Calculations on Sr2BiSbO6 (R-3) with DFT (r2SCAN) (remark: without LO-TO splitting) yield a highest-frequency Γ mode without LO–TO splitting of 684 1/cm.
With EAM (force field), we obtain for AlNi3Pt4 (I4/mmm) a bulk modulus K of 204 GPa.
With DFT (r2SCAN), we obtain for ScCo3C (Pm-3m) (cell parameters taken from ScRh3C) a mean nearest-neighbour distance of 2.206 Å and a ⟨dNN⟩ (Co site, 2-fold coordination) of 2.037 Å.
In experiments on CuAlS2 (I-42d), the highest zone-centre phonon is 446 cm⁻¹ (single crystal, 300 K, Raman scattering). Calculations on CuAlS2 (P6_3/mmc) with DFT (r2SCAN) (remark: without LO-TO splitting) yield a highest-frequency Γ mode without LO–TO splitting of 503 1/cm.
Calculations on HfV2PtS8 (C2/m) with DFT (LDA) yield an electronic density of states near the Fermi level (within about 0.4 eV) of 0.500 states/eV per atom, a DOS spin polarization near EF of 36.57 % and a largest on-site spin moment of 0.876 Bohr magnetons.
With vdW-DF2, we obtain for RbLi2SeCl (I4mm) (remark: without LO-TO splitting) a highest-frequency Γ mode without LO–TO splitting of 428 1/cm.
With DFT-PBEsol, we obtain for Y2RhGe (Amm2) a ΔEf of -0.88 eV atom⁻¹.
Calculations on FrYS2 (P6_3/mmc) with SCAN+rVV10 yield a V/N of 29.3 Å³/atom.